Computed values

At the AM05 level, hexagonal WP (P-6m2, hexagonal) shows a mean atomic volume of 14 A^3/atom. In experiments on WP (Pnma), the volume is 14.39 Å³/atom (diffraction). At the DFT (PBEsol) level, a sheet of Nb3S5Te (remark: doubtful) shows a vacuum work function of 5.6 eV.